First-principles data

1. Al3As2Sb in P3m1: PET-MAD-S 1.6 (machine-learned potential) volume 25.0 Å³ per atom
2. MgCa₂Te₃ in #164: r2SCAN density 4.443 g/cm³, mean distance to the nearest neighbour 3.092 Å, lattice constant a 4.406 Å, lattice constant c 10.83 Å, mean distance from the Te site to its 6 nearest neighbours 3.121 Å
3. ScBaS₂F in #123: LDA (remark: doubtful: it includes the strain energy of another functional's geometry) energy of formation -2.77 eV per atom
4. silicon tetrabromide (SiBr₄) in #121: rev-vdW-DF2 volume 33.4 Å³ per atom [measured: SiBr4 (P21/c): volume 33.91 Å³/atom (147 K, diffraction)]
5. Nb₂H in #21: LDA volume 12.5 Å³ per atom
6. InRbO₂ in #166: PBEsol shear modulus (Hill average) 48.22 GPa, Young's modulus (Hill average) 123.7 GPa, elastic constant C11 175.4 GPa, elastic constant C12 71.54 GPa, elastic constant C13 47.40 GPa
7. MgCa₄Te₅ in #71, -1% biaxial strain in the (001) plane: r2SCAN lattice constant a 4.396 Å, lattice constant b 6.265 Å, lattice constant c 22.40 Å, density 4.428 g/cm³, mean distance to the nearest neighbour 3.096 Å, shortest distance from Mg to its first shell of neighbours 3.020 Å
8. MnRb₂F₅Br in #107: r2SCAN+rVV10 hole mass (harmonic mean over directions) 1.616 m_e, largest spin moment on one atom 2.623 μB
9. PbGa₂Br₆ in #146: PBEsol+D3(BJ) (remark: doubtful: it includes the strain energy of another functional's geometry) energy of formation -1.01 eV per atom
10. KBrCl₂ in #194: PBEsol (remark: without LO-TO splitting) top optical phonon 309 cm⁻¹
11. Nb4Mo in I4/m, -0.5% biaxial strain in the (001) plane: r2SCAN lattice constant a 7.309 Å, lattice constant c 3.259 Å, density 8.920 g/cm³, mean distance to the nearest neighbour 2.784 Å, shortest distance from Nb to its first shell of neighbours 2.784 Å, longest distance from Nb to its first shell of neighbours 3.326 Å
12. ScY₂MgC in #123: HSE06 (remark: without LO-TO splitting) top optical phonon 397 cm⁻¹
13. Zn2In3 in P-3m1: LDA volume 21.5 Å³ per atom
14. ordered Ba₀.₅Sr₀.₅Mg₂Ag₃ in #191, +1.5% biaxial strain in the (10-10) plane: PBEsol density of states within about 0.4 eV of the Fermi level 0.474 states/eV per atom, mean in-plane stress, positive in tension 1.455 GPa
15. Ba3SrCu4Sb4 in C2/m: PBEsol volume 27.3 Å³ per atom
16. Ru₂SrBGe₂ in #123: AM05 volume 16.2 Å³ per atom
17. Rh₃Ir in #139: LDA volume 13.4 Å³ per atom
18. MoNbTiGe in #99: r2SCAN resistivity from phonons at 300 K (in the basal plane) 26.01 μΩ cm, resistivity from phonons at 300 K (along c) 37.52 μΩ cm, electron-phonon coupling constant λ 0.426, electrons' mean free path at 300 K 4.585 nm
19. Al₄Fe₆MnHf in #12: PBEsol mean distance from Mn to its 8 nearest neighbours 2.487 Å, mean distance from Hf to its 8 nearest neighbours 2.518 Å
20. CaPS3 in R-3: rVV10 volume 23.7 Å³ per atom
21. L10 CoFe in #123: mBEEF net moment 2.40 μB per atom [measured: CoFe (CsCl type (B2), Pm-3m): saturation moment per atom 2.35 μB (atomically ordered)]
22. Ru₂CaSiGe in #107: vdW-DF-cx density of states within about 0.2 eV of the Fermi level 0.418 states/eV per atom
23. ordered Cs₀.₅Rb₀.₅Br₂ in #12: PBEsol (remark: doubtful) hole mass (harmonic mean over directions) 0.764 m_e
24. BiZnLiF₆ in #143: PBEsol (remark: without LO-TO splitting) top optical phonon 432 cm⁻¹
25. ordered NaCaP₀.₅As₀.₅ in #99: vdW-DF3-opt1 (remark: doubtful) hole mass (harmonic mean over directions) 3.144 m_e
26. Pt₃Cr₂ in #139: PET-OMat-S (machine-learned potential) volume 13.9 Å³ per atom
27. CdMg3Te4 in R3m: r2SCAN static permittivity 8.0
28. AlRb₂F₆ in #164: r2SCAN density of states within about 0.2 eV of the Fermi level 1.623 states/eV per atom, shear modulus (Hill average) 14.33 GPa, Young's modulus (Hill average) 37.41 GPa, elastic constant C11 57.25 GPa, elastic constant C12 24.32 GPa, elastic constant C13 21.91 GPa
29. WMo₂Nb in #123: LAK density of states within about 0.4 eV of the Fermi level 0.448 states/eV per atom
30. V₂ZrC₂ in #71: HSE06 energy of formation -0.81 eV per atom
31. Al₂CoIr in #225, on the lattice of IrRhAl2: HISS density of states within about 0.2 eV of the Fermi level 0.272 states/eV per atom, spin polarisation near the Fermi level -4.31 %, largest spin moment on one atom 1.562 μB
32. Ga₅In₂As₇ in #160: PBEsol shear modulus (Hill average) 35.99 GPa, Young's modulus (Hill average) 90.83 GPa, elastic constant C11 116.0 GPa, elastic constant C12 39.07 GPa, elastic constant C13 33.09 GPa, elastic constant C33 130.0 GPa